Calculated properties

formula; symmetry; system; theory; remark; result; measured
YTeCl; Pnma; -; r2SCAN+rVV10; -; magnetic moment per atom 0.00 μB/atom; -
β-Cu2V2O7; C2/c; -; r2SCAN+U+rVV10; -; K_0 84 GPa; bulk modulus = 53.9 GPa (single crystal, single-crystal X-ray diffraction in helium)
Cu3Sn2Ta2O12; Pn-3; (110) surface; r2SCAN+U; may be polar; specific surface energy 1.57 J/m^2; -
B2 Ca1 O8 Si2; P-1, no. 2; (1 -1 0) slab; DFT (r2SCAN); -; specific surface energy 0.64 J/m^2; -
Li1 Na1 Nb2 Te4; C2/m, no. 12; -; r2SCAN+rVV10; -; magnetic moment per atom 0.00 μB/atom; -
La1 Si2; P4332, no. 212; (1 0 0) slab; DFT (r2SCAN); -; work function 3.41 eV; -
Ti3Sn2C2; R-3m; -; DFT (r2SCAN); -; "ρ 6.00 g/cc; energy above the convex hull of competing phases 140 meV atom⁻¹; E_coh per atom 5.74 eV/atom; N(E_F) 0.61 per eV per atom"; -
Hf1 S14 Ti6; R-3, no. 148; -; HSE06+D3; -; calculated band gap E_g 0.62 eV; -